DFT results

Formula; Space group; Case; Theory; Average volume per atom [Å³/atom]; measured
InAlO3; #12; -; r2SCAN; 11.8; -
IrAlSi6; #148; -; HSEsol; 15.9; -
lead thiosilicate; #70; -; r2SCAN+rVV10; 26.0; Pb2SiS4 (P21/c): volume = 24.43 Å³/atom (diffraction)
Bi8Te; #62; -; vdW-DF3-opt2; 35.2; -
Ti3Nb3W2O16; #5; -; optB86b-vdW; 11.2; -
Ta6Nb4O7; #123; -; r2SCAN; 13.3; -
Pb3(AsO4)2; C2/c; no spin; r2SCAN; 15.4; Pb3(AsO4)2 (P21/c): volume = 15.04 Å³/atom (diffraction)
BBi; F-43m; -; r2SCAN+rVV10; 20.5; -